Calculated properties

Within rVV10, Sc₂H₂IBr₃ (P3m1) is found to have a calculated band-gap energy of 2.0 eV. BaPbW₂O₈ (I4̄m2) was studied in DSH, where its calculated band-gap energy equals 7.3 eV. Within DFT (r2SCAN), Ba2Eu2InGa3Al4 (I4mm) is found to have a S-wave velocity of the polycrystalline material of 2.133 km s⁻¹ and a Debye temperature from elastic constants of 234.3 K. Within DFT-PBEsol, CuCd₂GaSe₄ (I4̄) is found to have a G_VRH of 21.20 GPa, a Hill Young's modulus E_H of 56.94 GPa, a single-crystal elastic constant C11 of 78.78 GPa, a single-crystal elastic constant C12 of 52.31 GPa, a single-crystal elastic constant C13 of 51.69 GPa and a single-crystal elastic constant C33 of 74.61 GPa. HfNF (R-3m) was studied in hybrid DFT (HSE06), where its calculated band-gap energy equals 3.6 eV. LaZnAs (P3m1) (on the lattice of LaAuAs) was studied in DFT-PBEsol (remark: doubtful), where its phonon contribution to the basal-plane electrical resistivity at 300 K equals 95.33 μΩ-cm, its ρ_ph(300 K) along c equals 156.3 μΩ-cm, its dimensionless electron–phonon coupling λ_el-ph equals 0.546 and its mean free path of electrons at 300 K equals 9.554 nm. Ca₄TiSiO₈ (Cmmm) was studied in PBEsol+U, where its V/N equals 11 Å³/atom. Within r²SCAN+D3(BJ), BaSrZn₂O₂S₂ (P3m1) is found to have a direction-averaged hole mass m_h (harmonic mean) of 1.349 m_0. Within r²SCAN+D3(BJ), CO2 (R-3c) is found to have a wavenumber of the lowest-lying optical phonon at the Brillouin zone centre (negative if imaginary) of 23.22 cm⁻¹. When unstrained MgTiO3 (R-3) is measured, the volume is 10.26 Å³/atom (diffraction). Within DFT-PBEsol, geikielite (magnesium titanate) (-2.4% uniaxial strain along [1-100]) is found to have a V/N of 10 Å³/atom. Within DFT (r2SCAN), CsMg₂Zn₂As₃ (Pmmm) is found to have a cell parameter a of 4.211 angstrom, a cell length b of 4.411 angstrom, a unit-cell edge length c of 10.78 angstrom, a crystallographic density D_x of 4.453 g/cm³ and an average nearest-neighbor distance of 2.713 angstrom. Within PET-OMat-S (machine-learned potential), ordered MoS₁.₇₅Te₀.₂₅ (R3m) is found to have a wavenumber of the lowest-lying optical phonon at the Brillouin zone centre (negative if imaginary) of 88.20 cm⁻¹.